Simulation summary

When Pt₇AuSn [Imm2, orthorhombic] is calculated with DFT (PBEsol), the density of states within about 0.2 eV of the Fermi level is 0.911 states/eV per atom. We ran DFT (r2SCAN) on ScAl3N4 [P-43m] and found that its Poisson's ratio (Hill average) is 0.299, its longitudinal speed of sound in a polycrystal is 9.665 km/s, its transverse speed of sound in a polycrystal is 5.179 km/s and its elastic Debye temperature is 765.3 K. We ran WC on NbAu₂Zn [Fm-3m, cubic] (at the lattice parameters of NbRh₂Zn) and found that its computed band gap is 0.0 eV. When Ga₃As₂Se [P-3m1, trigonal] is calculated with DFT (r2SCAN), the density of states within about 0.2 eV of the Fermi level is 0.319 states/eV per atom. We ran AM05 on GaSb [P4₂/mnm, tetragonal] and found that its volume is 30 Å³/atom. We ran DFT (r2SCAN) on NiPdAuZn₃ [I4/mmm, tetragonal] ((110) biaxial strain, ε∥ = +1.5%, ε⊥ = 0) and found that its mean distance to the nearest neighbour is 2.618 Å, its shortest distance from Zn to its first shell of neighbours is 2.512 Å and its longest distance from Zn to its first shell of neighbours is 3.051 Å. We ran DFT (PBEsol) on V₃SnGe₅ [C2, monoclinic] and found that its formation energy is -0.2 eV/atom. When C₄H₈N₁₀O₈ [P-1, triclinic] (under 1 GPa) is calculated with rVV10, the lowest optical phonon at the zone centre (negative if imaginary) is 52.84 cm⁻¹. We ran TASK on SeO₂ [Pmc2₁, orthorhombic] and found that its computed smallest direct gap is 5.023 eV. We ran DFT (PBEsol) on V₂Co₄PtGeSi₄ [I4mm, tetragonal] (remark: doubtful: the cells may be in different spin or electronic states, so their differences needn't come from the stated change) and found that its magnetic moment is 0.2 μB/atom. We ran DFT (r2SCAN) on Zn₃SeTe₂ [C222, orthorhombic] (ε_biax = +1.5% in the (001) plane) and found that its hole mass (harmonic mean over directions) is 0.270 m_e, its energy relative to the unstrained cell is 3.138 meV/atom and its mean in-plane stress, positive in tension is 1.450 GPa. We ran OFR2 on Rh3Pt2Ni [P3m1] (remark: not the ground state) and found that its magnetic moment is 0.4 μB/atom. When Lu₂Ni₈ZnAu [P-4m2, tetragonal] is calculated with PET-OMat-S (machine-learned potential), the lowest optical phonon at the zone centre (negative if imaginary) is 74.59 cm⁻¹. When NaPb3Ta2O9 [P-3m1] is calculated with DFT (r2SCAN), the formation energy is -2.0 eV/atom. When CTe₁₄ [R-3m, rhombohedral] is calculated with HSE06+D3, the computed band gap is 1.4 eV. In the lab, C10H10Cl2HgN6O2 (P-1) shows a volume of 11.54 Å³/atom (298 K, diffraction). We ran rVV10 on C10H10Cl2HgN6O2 [P-1] and found that its volume is 11 Å³/atom. We ran DD-PBE0 on C₅H₁₃Cl₃N₂Zn [P2₁, monoclinic] and found that its computed band gap is 8.7 eV. When BaTaNO₂ [Imma, orthorhombic] is calculated with DFT (r2SCAN), the volume is 14 Å³/atom. When TaCo₄Al₃ [I4/mmm, tetragonal] is calculated with TM, the density of states within about 0.2 eV of the Fermi level is 0.298 states/eV per atom, the spin polarisation near the Fermi level is 69.04 % and the largest spin moment on one atom is 0.643 μB. When Hf2PtNiSi4 [Pm] (-1.5% biaxial strain in the (001) plane) is calculated with PET-OMat-S (machine-learned potential), the volume is 15 Å³/atom. We ran SevenNet-l3i5 (machine-learned potential) on LaTiNbO₆ [P-31c, trigonal] and found that its formation energy is -3.1 eV/atom. We ran HISS on Mg₂RuCu [P4/mmm, tetragonal] and found that its computed band gap is 0.0 eV. When CaCrF₆ [Fm-3m, cubic] (at the lattice parameters of CaTiF₆) is calculated with vdW-DF-C09, the density of states within about 0.2 eV of the Fermi level is 0.954 states/eV per atom, the spin polarisation near the Fermi level is 100 % and the largest spin moment on one atom is 1.806 μB. We ran MACE-MPA-0 (machine-learned potential) on Pd₂AuCuSn₄ [P312, trigonal] and found that its shear modulus (Hill average) is 21.31 GPa, its Young's modulus (Hill average) is 58.79 GPa, its highest zone-centre vibration of the computed cell is 201.9 cm⁻¹, its energy relative to the P-3m1 order is 8.095 meV/atom, its Poisson's ratio (Hill average) is 0.379 and its longitudinal speed of sound in a polycrystal is 3.437 km/s.